Calculations on C<sub>3</sub>S<sub>8</sub> (P-1) (at 1 GPa) with rVV10 yield a reciprocal of the direction-averaged inverse hole effective mass of 1.107 mₑ.

Calculations on Pb2Mg5S4Se3 (R3m) (on the lattice of Hg2Mg5S4Se3) with MS1 yield a reciprocal of the direction-averaged inverse hole effective mass of 1.545 mₑ.

With DFT (PBEsol), we obtain for Cd<sub>2</sub>HgSTe<sub>4</sub>Zn<sub>2</sub> (P1) (P1 order with 56% unlike pairs) a reciprocal of the direction-averaged inverse hole effective mass of 0.141 mₑ and an energy relative to the C2 ordering of 3.756 meV per atom.

Calculations on PbMoO4 (I41/a) (at 16 GPa) with DFT (LDA) yield a reciprocal of the direction-averaged inverse hole effective mass of 0.971 mₑ.

With r2SCAN+D4, we obtain for Al2SeSCl2 (Pm) (+1.2% uniaxial strain along [010]) (remark: doubtful) a reciprocal of the direction-averaged inverse hole effective mass of 1.531 mₑ.

Calculations on carbon dioxide phase III with DFT (LDA) yield a reciprocal of the direction-averaged inverse hole effective mass of 3.224 mₑ.

Experiment gives unstrained Ba2MnS3 (orthorhombic Pnma) an ordered moment of 3.38 μB (single crystal, for Mn, 4 K, single-crystal neutron diffraction). Calculations on Ba<sub>2</sub>MnS<sub>3</sub> (Pnma) (on the lattice of Ba2ZnS3) with DFT (r2SCAN) yield a reciprocal of the direction-averaged inverse hole effective mass of 0.803 mₑ and a maximum local spin moment of 4.077 μ_B.

With DFT (r2SCAN), we obtain for Cl<sub>6</sub>In<sub>2</sub>KLa (R3) a reciprocal of the direction-averaged inverse hole effective mass of 3.928 mₑ, a G<sub>Hill</sub> of 2.78 GPa, a modulus of elasticity (Hill average) of 7.71 GPa, a second-order elastic constant C<sub>11</sub> of 23.13 GPa and a second-order elastic constant C<sub>12</sub> of 19.11 GPa.

Calculations on rhombohedral LaAlO3 (R-3c) (+4.5% shear strain between [0001] and [11-20]) with vdW-DF2 yield a reciprocal of the direction-averaged inverse hole effective mass of 1.443 mₑ.

With GLLB-SC, we obtain for Li4Sr4Bi3Sb (I4mm) a reciprocal of the direction-averaged inverse hole effective mass of 0.246 mₑ.

Calculations on BaCl<sub>4</sub>Sn (P4/mmm) with SCAN yield a reciprocal of the direction-averaged inverse hole effective mass of 1.329 mₑ.

Calculations on coesite (silica) (C2/c) (+1.6% biaxial strain in the (010) plane) with DFT (r2SCAN) yield a reciprocal of the direction-averaged inverse hole effective mass of 4.054 mₑ, a total energy per atom referenced to zero strain of 4.096 meV per atom and a mean in-plane stress (negative in compression) of 3.982 GPa.

Calculations on C<sub>6</sub>H<sub>11</sub>NO<sub>2</sub> (Pna2<sub>1</sub>) (at 8 GPa) with r2SCAN+D3(BJ) (remark: doubtful) yield a reciprocal of the direction-averaged inverse hole effective mass of 1.577 mₑ.

With DFT (r2SCAN), we obtain for CuK<sub>5</sub>Sb<sub>2</sub> (R-3m) (remark: doubtful) a reciprocal of the direction-averaged inverse hole effective mass of 1.132 mₑ.

With HISS, we obtain for C<sub>4</sub>H<sub>6</sub> (C2/m) (-0.75% biaxial strain in the (001) plane) (remark: doubtful) a reciprocal of the direction-averaged inverse hole effective mass of 1.232 mₑ.

Calculations on BrN<sub>3</sub>O<sub>3</sub>Os (P6<sub>3</sub>mc) with HISS (remark: doubtful) yield a reciprocal of the direction-averaged inverse hole effective mass of 2.927 mₑ.

With DFT (r2SCAN), we obtain for GaN<sub>2</sub>Y (R-3m) a reciprocal of the direction-averaged inverse hole effective mass of 0.735 mₑ.

Calculations on AlAsCo<sub>2</sub>Ta<sub>2</sub> (I-42d) with DFT (PBEsol) yield a reciprocal of the direction-averaged inverse hole effective mass of 0.458 mₑ.

Calculations on Ga<sub>2</sub>In<sub>4</sub>SSe<sub>5</sub> (P3m1) (at 4 GPa) with r2SCAN+D3(BJ) yield a reciprocal of the direction-averaged inverse hole effective mass of 0.237 mₑ.

Calculations on higher manganese silicide Mn<sub>4</sub>Si<sub>7</sub> (+1.6% uniaxial strain along [001], other dimensions held) with LAK (remark: doubtful) yield a reciprocal of the direction-averaged inverse hole effective mass of 2.552 mₑ.

With HLE17, we obtain for Cd<sub>3</sub>HgSeTe<sub>3</sub> (Cm) a reciprocal of the direction-averaged inverse hole effective mass of 0.229 mₑ.

With DFT (PBEsol), we obtain for stannite-type CuMn2InSe4 (I-42m) (+0.5% uniaxial strain along [110]) a reciprocal of the direction-averaged inverse hole effective mass of 2.746 mₑ, a maximum local spin moment of 4.004 μ_B, a total energy per atom referenced to zero strain of 0.086 meV per atom and a uniaxial stress (tension positive) of 0.237 GPa.

With DFT (r2SCAN), we obtain for Br<sub>2</sub>FLa (R3m) a reciprocal of the direction-averaged inverse hole effective mass of 1.118 mₑ.

With rev-vdW-DF2, we obtain for HgN<sub>3</sub> (mercurous azide) (P2<sub>1</sub>/c) a reciprocal of the direction-averaged inverse hole effective mass of 0.761 mₑ.